Simulation summary

With PBE, we obtain for LaYNb$_2$O$_8$ [P2] an electron effective mass of 1.84 m_e.

Calculations on a 2D form of PbI$_2$ [P6$_3$mc] (number of layers: 3) with PBE+D3(BJ) yield a computed smallest direct gap of 2.341 eV. Experiment gives bulk PbI2 (4-layer polytype, P63mc) a band gap of 2.54 eV (1.5 K).